DFT results

| Formula | Symmetry | Case | Theory | Calculated smallest direct gap [eV] | observed |
|---|---|---|---|---|---|
| MgO₂ (magnesium peroxide) | Pa3̄ | +1% (110) biaxial strain, out-of-plane dimension fixed | HSE06@PBE | 6.595 | MgO2 (Pa-3): optical gap 4.41 eV (nanostructure, UV-Vis absorption) |
| SrTiO₃ (strontium titanate) | Amm2 | - | PBEsol | 2.306 | SrTiO3 (Pm-3m): smallest direct gap 3.85 eV (spectroscopic ellipsometry at room temperature) |